Task: estimate the r2SCAN+SOC result for the (100) surface of IrB (space group Cmcm) (4.0 Å film).
Answer: DOS near E_F (about ±0.2 eV) 0.561 states/eV per atom

Q: What does HSE06 give for the (001) surface of TaNbN (space group P21/m) (10.8 Å film)?
A: The DOS near E_F (about ±0.2 eV) is 0.478 states/eV per atom.

Task: estimate the r2SCAN result for the (110) facet of HfZrGa₂ intermetallic (space group I4₁md, tetragonal) (5.4 Å slab).
Answer: DOS near E_F (about ±0.2 eV) 0.780 states/eV per atom

Task: estimate the HSEsol result for the (0001) facet of Co₃PtNi₃ intermetallic (space group P6₃/m, hexagonal) (8.2 Å slab).
Answer: DOS near E_F (about ±0.2 eV) 0.266 states/eV per atom, spin polarization P close to the Fermi level -7.29 % and maximum atom-resolved spin moment 2.313 μB

Task: estimate the PBEsol result for the (10-10) facet of scandium zinc silicide Sc₄Zn₃Si (space group R-3m, rhombohedral) (6.7 Å slab).
Answer: DOS near E_F (about ±0.2 eV) 0.912 states/eV per atom

Q: What does BEEF-vdW give for the (110) facet of indium tin selenide InSn₃Se₄ (space group P4/mmm, tetragonal) (14.8 Å slab) (remark: doubtful: the k-mesh, or the interpolation on it, may be too coarse)?
A: The DOS near E_F (about ±0.2 eV) is 0.242 states/eV per atom.

Q: What does r2SCAN give for the (101) facet of Sr₃Au₂Sn intermetallic (space group P4/mmm, tetragonal) (3.6 Å slab) (remark: doubtful)?
A: The DOS near E_F (about ±0.2 eV) is 0.685 states/eV per atom.

Task: estimate the r2SCAN+SOC result for the (11-20) facet of Zr₂PtPdGa₂ intermetallic (space group P-6m2, hexagonal) (4.5 Å slab).
Answer: DOS near E_F (about ±0.2 eV) 0.950 states/eV per atom

Q: What does HISS+SOC give for the (110) facet of Ta₃Cr intermetallic (space group P4/mmm, tetragonal) (6.7 Å slab)?
A: The DOS near E_F (about ±0.2 eV) is 0.818 states/eV per atom.

Task: estimate the v2-sregTM result for Pu2Ni2In (space group P4/mbm) (remark: not the ground state).
Answer: DOS near E_F (about ±0.2 eV) 1.813 states/eV per atom, spin polarization P close to the Fermi level 69.83 % and maximum atom-resolved spin moment 4.965 μB

Q: What does HSE06 give for the (100) facet of SrAgIn₂Sn intermetallic (space group I4mm, tetragonal) (9.2 Å slab) (remark: doubtful)?
A: The DOS near E_F (about ±0.2 eV) is 0.413 states/eV per atom.

Task: estimate the TASK result for Mg6Ir2Ag (space group P-3m1).
Answer: DOS near E_F (about ±0.2 eV) 0.368 states/eV per atom

Task: estimate the LDA result for HfTiNi₂ intermetallic (space group P2₁/m, monoclinic).
Answer: DOS near E_F (about ±0.2 eV) 0.737 states/eV per atom

Task: estimate the PBEsol result for the (001) facet of titanium palladium phosphide TiPdP (space group Pnma, orthorhombic) (3.6 Å slab).
Answer: DOS near E_F (about ±0.2 eV) 1.207 states/eV per atom

Task: estimate the HSE06 result for the (11-20) facet of lanthanum gallium aluminum germanide La₂GaAl₂Ge (space group P-6m2, hexagonal) (6.5 Å slab).
Answer: DOS near E_F (about ±0.2 eV) 0.620 states/eV per atom

Q: What does PBEsol give for a (010) slab of indium gold zirconium telluride InAuZrTe₃ (film thickness ~8 Å, plane indexed on the ordered lattice)?
A: The DOS near E_F (about ±0.2 eV) is 0.125 states/eV per atom.

Task: estimate the optB88-vdW result for the (110) facet of hafnium molybdenum nitride HfMoN (space group P4/nmm, tetragonal) (9.0 Å slab).
Answer: DOS near E_F (about ±0.2 eV) 0.358 states/eV per atom

Q: What does PBEsol give for the (100) surface of YMn2Ge2 (space group I4/mmm) (7.8 Å film)?
A: The DOS near E_F (about ±0.2 eV) is 0.670 states/eV per atom, the spin polarization P close to the Fermi level is -15.86 % and the maximum atom-resolved spin moment is 2.816 μB.

Task: estimate the r2SCAN result for nickel bismuthide (space group Cmcm, orthorhombic).
Answer: DOS near E_F (about ±0.2 eV) 0.593 states/eV per atom and Fermi velocity averaged over the Fermi surface 5.604 10⁵ m/s

Q: What does PBEsol+SOC give for the holmium titanium germanide HoTiGe (space group P4/nmm, tetragonal)?
A: The DOS near E_F (about ±0.2 eV) is 1.885 states/eV per atom, the maximum atom-resolved spin moment is 3.489 μB and the maximum absolute m_orb over all atomic sites is 3.654 μB.
As measured, HoTiGe (P4/nmm) has an ordered moment of 10 μB (for Ho, 2 K, neutron powder diffraction).

Q: What does vdW-DF give for the (110) facet of VRh intermetallic (space group P4/mmm, tetragonal) (9.5 Å slab)?
A: The DOS near E_F (about ±0.2 eV) is 1.131 states/eV per atom.

Task: estimate the PBEsol result for the (101) surface of Rh3Si (space group I4/mcm) (4.3 Å film).
Answer: DOS near E_F (about ±0.2 eV) 1.433 states/eV per atom

Q: What does r2SCAN give for the (11-20) surface of Sc4Pt3Ga (space group R-3m) (9.3 Å film)?
A: The DOS near E_F (about ±0.2 eV) is 0.647 states/eV per atom.

Q: What does r2SCAN+rVV10 give for the (010) facet of FeCo₅Ni₁₂ intermetallic (space group Cmmm, orthorhombic) (10.5 Å slab)?
A: The DOS near E_F (about ±0.2 eV) is 0.845 states/eV per atom, the spin polarization P close to the Fermi level is -73.21 % and the maximum atom-resolved spin moment is 3.028 μB.